Task: estimate the SevenNet-0 (machine-learned potential) result for La$_{2}$Co$_{3}$AgSi$_{4}$ (C222, no. 21).
Answer: E$_{f}$ -0.62 eV atom⁻¹

Q: What does r²SCAN give for TiSHI (R3m) (remark: doubtful: it includes the strain energy of another functional's geometry)?
A: The E$_{f}$ is -0.89 eV atom⁻¹.

Task: estimate the PET-OMAD-S (machine-learned potential) result for GaN (P4$_{2}$/mnm, no. 136).
Answer: E$_{f}$ -0.55 eV atom⁻¹
In experiments on GaN (P63mc), the formation enthalpy is -100 kJ/mol.

Task: estimate the PET-MAD-S 1.6 (machine-learned potential) result for NbVWSi$_{6}$ (Fmm2, no. 42).
Answer: E$_{f}$ -0.37 eV atom⁻¹

Task: estimate the r²SCAN result for LiLaTe$_{2}$ (R$\bar{3}$m, no. 166).
Answer: E$_{f}$ -1.61 eV atom⁻¹

Q: What does LDA+SOC give for Fr$_{2}$AsCl$_{5}$ (I4mm, no. 107) (remark: doubtful: it includes the strain energy of another functional's geometry)?
A: The E$_{f}$ is -1.50 eV atom⁻¹.

Task: estimate the PET-OMat-S (machine-learned potential) result for TiNbMoZn (P4mm, no. 99).
Answer: E$_{f}$ -0.15 eV atom⁻¹

Q: What does r²SCAN give for Sc2S3 (C2/c)?
A: The E$_{f}$ is -2.21 eV atom⁻¹.
As measured, Sc2S3 (Fddd) has a formation enthalpy of -1171.5 kJ/mol (298 K).

Q: What does HSE06 give for Cs$_{2}$MgC$_{2}$O$_{6}$ (R$\bar{3}$m, no. 166)?
A: The E$_{f}$ is -1.92 eV atom⁻¹.

Q: What does GGA-PBEsol give for HfRh$_{2}$Ni (P4/mmm, no. 123)?
A: The E$_{f}$ is -0.66 eV atom⁻¹.

Q: What does r2SCAN+SOC give for ScGa3Se2Te4 (R3m) (remark: doubtful: it includes the strain energy of another functional's geometry)?
A: The E$_{f}$ is -0.58 eV atom⁻¹.

Task: estimate the MACE-MPA-0 (machine-learned potential) result for ZrPtPdAu (Pmmm, no. 47).
Answer: E$_{f}$ -0.68 eV atom⁻¹

Q: What does SevenNet-l3i5+D3(BJ) (machine-learned potential) give for La$_{2}$YLuO$_{6}$ (P$\bar{6}$m2, no. 187)?
A: The E$_{f}$ is -3.29 eV atom⁻¹.

Q: What does MACE-MPA-0 (machine-learned potential) give for NaAgMgSnS$_{4}$ (I$\bar{4}$, no. 82)?
A: The E$_{f}$ is -0.75 eV atom⁻¹.

Task: estimate the r²SCAN result for BaLi$_{2}$Se$_{2}$ (I4/mmm, no. 139).
Answer: E$_{f}$ -1.78 eV atom⁻¹

Q: What does HSE06 give for BaLaCu$_{2}$Ge$_{2}$ (P$\bar{3}$m1, no. 164) (remark: doubtful: it includes the strain energy of another functional's geometry)?
A: The E$_{f}$ is -0.57 eV atom⁻¹.

Q: What does PET-MAD-S 1.6 (machine-learned potential) give for MgAu$_{2}$ZnIn (P3m1, no. 156)?
A: The E$_{f}$ is -0.37 eV atom⁻¹.

Task: estimate the HSE06 result for RuCu$_{2}$Al$_{2}$ (P3m1, no. 156).
Answer: E$_{f}$ -0.21 eV atom⁻¹

Task: estimate the r²SCAN result for SrAl$_{2}$Bi$_{2}$ (P6$_{3}$/mmc, no. 194).
Answer: E$_{f}$ -0.37 eV atom⁻¹

Q: What does OFR2 give for V$_{2}$GaC (R3m, no. 160)?
A: The E$_{f}$ is -0.59 eV atom⁻¹.

Task: estimate the GGA-PBEsol result for CaWSe$_{4}$ (I4$_{1}$/a, no. 88).
Answer: E$_{f}$ -0.63 eV atom⁻¹

Q: What does AM05 give for SrAgSn (Imm2, no. 44) (remark: doubtful: it includes the strain energy of another functional's geometry)?
A: The E$_{f}$ is -0.52 eV atom⁻¹.

Q: What does r²SCAN give for TiTa$_{2}$VC$_{2}$ (Pm, no. 6)?
A: The E$_{f}$ is -0.69 eV atom⁻¹.

Task: estimate the LAK result for LaHBrI (R3m, no. 160) (remark: doubtful: it includes the strain energy of another functional's geometry).
Answer: E$_{f}$ -1.79 eV atom⁻¹

Q: What does r2SCAN+SOC give for ScZr$_{4}$TaSi$_{4}$ (P4/m, no. 83) (remark: doubtful: it includes the strain energy of another functional's geometry)?
A: The E$_{f}$ is -0.88 eV atom⁻¹.

Q: What does r²SCAN give for Sr$_{2}$CaRuSe$_{6}$ (I4/m, no. 87)?
A: The E$_{f}$ is -1.28 eV atom⁻¹.

Q: What does GGA-PBEsol give for Mg$_{6}$SSe$_{5}$ (C2/m, no. 12)?
A: The E$_{f}$ is -1.30 eV atom⁻¹.

Q: What does GGA-PBEsol give for Y$_{2}$CuZnSb$_{2}$O$_{2}$ (P$\bar{4}$m2, no. 115)?
A: The E$_{f}$ is -1.73 eV atom⁻¹.

Task: estimate the LDA result for D022 MoNi$_{3}$ (I4/mmm, no. 139) (remark: doubtful: it includes the strain energy of another functional's geometry).
Answer: E$_{f}$ -0.10 eV atom⁻¹

Q: What does GGA-PBEsol give for Hg2Cu3S5 (R3m)?
A: The E$_{f}$ is -0.16 eV atom⁻¹.

Task: estimate the GGA-PBEsol result for Y$_{3}$SbBi$_{2}$ (P$\bar{3}$m1, no. 164).
Answer: E$_{f}$ -1.04 eV atom⁻¹

Task: estimate the GGA-PBEsol result for ScZrRuFe (F$\bar{4}$3m, no. 216).
Answer: E$_{f}$ -0.39 eV atom⁻¹